Within vdW-DF3-opt1, Ba2Zn4In3Sn (space group P-4m2) is found to have a density of states within about 0.4 eV of the Fermi level of 0.430 states/eV per atom.

A nitrogen-for-oxygen substitution (next to 2 Bi and 2 In) in monoclinic BiIn2O5 (space group C2/c) (1 out of 20) was studied in HSE06 (remark: doubtful: the average over energy may be far from the value at the Fermi level itself, and can even change the other way), where its density of states within about 0.4 eV of the Fermi level equals 0.116 states/eV per atom.

A neutral platinum antisite on the cobalt site in tetragonal CoNi6Pt (space group P4/mmm) (32 atoms per supercell, pure elements as reference) was studied in PET-OMat-S (machine-learned potential), where its formation energy equals -0.26 eV.

The (10-10) face of trigonal Al6OsReU4 (space group P-3m1) (13.6 Å thick film) was studied in rVV10 (remark: doubtful: it includes the strain energy of another functional's geometry), where its surface energy equals 1.90 J/m2.

Within r²SCAN, CaTi2O4-type Cr2MgO4 (remark: not the ground state) is found to have a lattice constant a of 2.874 Å, a lattice constant b of 9.492 Å and a lattice constant c of 9.668 Å. As measured, it has a = 2.851, b = 9.489, c = 9.679 Å (powder, X-ray diffraction, on the paper's own axes).

Si substituting for P in InGaPSb (space group P3m1) (1 in 9) was studied in HSE06, where its substitution energy equals 1.63 eV.

tr6-CaSi2 was studied in r²SCAN, where its volume equals 21.9 Å³/atom. When CaSi2 (P-3m1) is measured, the volume is 22.25 Å³/atom (diffraction).

A thallium-for-aluminum substitution in cubic Al2CTa3 (space group P4132) (1 out of 16) was studied in r²SCAN, where its lattice constant a equals 7.075 Å, its mean distance from the doped site to its 12 nearest neighbours equals 2.924 Å and its change in volume per atom equals 0.714 %.

Within rVV10, a neutral tellurium antisite on the vanadium site (next to 3 Se and 3 Te) in trigonal Hf3Se9TeV2 (space group P3m1) (45-atom simulation cell) is found to have a largest spin moment on one atom of 1.339 μB.

Within MACE-MPA-0 (machine-learned potential), a lithium-for-zinc substitution in tetragonal N2SiZn (space group I-42d) (1 out of 8) is found to have a substitution energy of -0.42 eV.

Within HSE06, a hydrogen-for-oxygen substitution (3-fold site) in rhombohedral Mg3O8V2 (space group R-3m) (1 out of 32) is found to have a substitution energy of 3.85 eV.

Within PBEsol, Ba2HgAs2 (space group Cmc21) (remark: doubtful: the gap is so narrow that the bands may be crossed or inverted) is found to have a calculated band gap of 0.10 eV.

Within SevenNet-l3i5 (machine-learned potential), Zr2NiS4 (space group Cm) is found to have a volume of 19.5 Å³/atom.

Within LDA, tetragonal CoFe2MnNi6Pd6 (space group I4mm) (remark: doubtful: it includes the strain energy of another functional's geometry) is found to have an energy of mixing from MnFePd3Ni3 and CoFePd3Ni3 in the P4mm structure of 0.548 meV/atom.

Within r²SCAN, the (11-20) face of hexagonal GaPtTi (space group P63/mmc) (4.4 Å thick film) is found to have a density of states within about 0.2 eV of the Fermi level of 0.854 states/eV per atom.

Within PBEsol, monoclinic AgAs3Si2 (space group Cc) is found to have a formation energy of 0.03 eV/atom.